Q: What does r2SCAN meta-GGA give for ReC2 in P63/mmc (remark: doubtful)?
A: The mean nearest-neighbour (NN) spacing is 2.117 Å.

Q: What does Tersoff (force field) give for SiGe in P3m1 (+3% biaxial strain in the (0001) plane)?
A: The strain energy E_s is 22.70 meV/atom and the direction-averaged in-plane stress σ_ip (positive for tension) is 5.439 GPa.

Task: estimate the DFT (PBE) result for Co in Im-3m.
Answer: cell volume per atom 11.1 Å³/atom
When Co (Fm-3m) is measured, the volume is 11.13 Å³/atom (291 K, diffraction).

Task: estimate the DFT (PBEsol) result for Sc2GaN3 in P-3m1 (+1% biaxial strain in the (0001) plane).
Answer: cell volume per atom 10.7 Å³/atom

Task: estimate the PET-OMAD-S (machine-learned potential) result for cubic K₃Sb in Fm3̄m.
Answer: cell volume per atom 36.8 Å³/atom
As measured, it has a volume of 38.29 Å³/atom (diffraction).

Q: What does PBE+U give for Cd₂MnFeF₁₀ in P2₁/c?
A: The lattice constant a is 7.891 Å, the lattice parameter b is 6.469 Å, the lattice parameter c is 9.046 Å and the conventional unit cell angle β is 115.7 °.

Q: What does PBE+D3(BJ) give for Hf₄S₂Se₃Te₃ in P3m1 (under uniaxial strain of -2% in the [11̄00] direction)?
A: The lattice constant a is 3.691 Å, the lattice parameter c is 25.05 Å, the density ρ is 7.760 g cm⁻³, the mean nearest-neighbour (NN) spacing is 2.659 Å, the min. Hf–1NN distance is 2.516 Å and the largest Hf–ligand distance in the first coordination shell is 2.879 Å.

Task: estimate the mBJ result for BaSrZr₂O₆ in Cmcm.
Answer: calculated minimum vertical band gap 4.378 eV

Task: estimate the PET-MAD-S 1.6 (machine-learned potential) result for AgY₂Zn₈In in Pmmm.
Answer: enthalpy of formation -0.34 eV per atom

Task: estimate the AM05 result for ZnMgGa₂Ge₂ in P3m1.
Answer: density of states N(E) averaged over approximately E_F ± 0.2 eV 0.337 states/eV per atom

Q: What does rev-vdW-DF2 give for Sc2Ge2Te5 in P-3m1 (+1.5% biaxial strain in the (0001) plane)?
A: The calculated minimum vertical band gap is 0.748 eV.

Task: estimate the DFT-LDA result for Mn₃FeSi₄ in R3 (remark: doubtful: it includes the strain energy of another functional's geometry).
Answer: enthalpy of formation -0.56 eV per atom

Q: What does DFT-LDA give for TaNb₅N₆ in P6̄2m ((0001) in-plane biaxial strain of +1.6%)?
A: The cell volume per atom is 10.7 Å³/atom.

Q: What does DFT (PBE) give for MgZn4O5 in P3m1 (P3m1 order with 20% unlike pairs) (remark: doubtful: it includes the strain energy of another functional's geometry)?
A: The enthalpy of formation is -1.63 eV per atom.

Q: What does PET-MAD-S 1.6+D3(BJ) (machine-learned potential) give for SbBr₃ in P6₃?
A: The cell volume per atom is 36.1 Å³/atom.
When SbBr3 (P212121) is measured, the volume is 34.39 Å³/atom (diffraction).

Task: estimate the DFT (PBEsol) result for Sn₂Si₃Ge₅ in I4̄m2.
Answer: cell volume per atom 23.9 Å³/atom

Task: estimate the PBE+D3 result for CaHgBi in F4̄3m (using the CaAuBi cell parameters) (remark: without LO-TO splitting).
Answer: maximum zone-center phonon frequency (no LO-TO splitting) 181 cm-1

Q: What does PET-OMAD-S (machine-learned potential) give for Ti2CdPb in Imma?
A: The cell volume per atom is 18.9 Å³/atom.

Q: What does SevenNet-0 (machine-learned potential) give for Sr₂TiRuO₆ in P4/mmm?
A: The cell volume per atom is 12.4 Å³/atom.

Q: What does DFT (PBEsol) give for LiAlO₂ in P6₃/mmc (remark: without LO-TO splitting)?
A: The maximum zone-center phonon frequency (no LO-TO splitting) is 959 cm-1.

Task: estimate the PET-OMat-S (machine-learned potential) result for 2H-GaSb ((101̄0) in-plane biaxial strain of +2%).
Answer: strain energy E_s 6.589 meV/atom and direction-averaged in-plane stress σ_ip (positive for tension) 1.717 GPa

Task: estimate the HSE06@PBE result for RbAlO₂ in Fd3̄m ((001) in-plane biaxial strain of +2.4%).
Answer: calculated minimum vertical band gap 4.957 eV

Q: What does PET-OMat-S (machine-learned potential) give for MnCoNi₂ in Pmmm (under uniaxial strain of -3.6% in the [100] direction)?
A: The cell volume per atom is 11.1 Å³/atom.

Task: estimate the DFT (PBE) result for antiperovskite Fe₃RhN ((001) in-plane biaxial strain of +0.5%).
Answer: calculated E_g 0.00 eV

Q: What does DFT (PBEsol) give for GeSi₂C₂Sn in P3m1?
A: The density of states N(E) averaged over approximately E_F ± 0.2 eV is 0.144 states/eV per atom.

Task: estimate the PET-OMat-S (machine-learned potential) result for Ba₂NbTiO₆ in P4/mmm (applied [100]–[001] shear of +2.25%) (remark: without LO-TO splitting).
Answer: maximum zone-center phonon frequency (no LO-TO splitting) 611 cm-1

Q: What does r2SCAN meta-GGA give for CdAlS₂Cl in P2/m?
A: The average electron effective mass is 0.30 m_e.

Task: estimate the PBEsol+D3 result for Sn₂S₃Se in P3m1 ((0001) in-plane biaxial strain of -1.2%).
Answer: calculated E_g 0.45 eV

Task: estimate the HSE06 hybrid DFT result for a freestanding sheet of CrI₃.
Answer: highest spin magnetic moment among all atomic sites 3.284 μ_B

Task: estimate the rigid-ion Morse (force field) result for thortveitite (Sc₂Si₂O₇) in C2/m ((001) in-plane biaxial strain of +3%).
Answer: strain energy E_s 13.95 meV/atom and direction-averaged in-plane stress σ_ip (positive for tension) 6.097 GPa

Q: What does SevenNet-l3i5 (machine-learned potential) give for RuCoNiSi₆ in P3m1?
A: The bulk modulus B is 166 GPa.

Task: estimate the rev-vdW-DF2 result for GeBiSb₃Te₇ in P3m1 ((0001) in-plane biaxial strain of -0.75%) (remark: doubtful: the gap is so narrow that the bands may be inverted).
Answer: average electron effective mass 0.10 m_e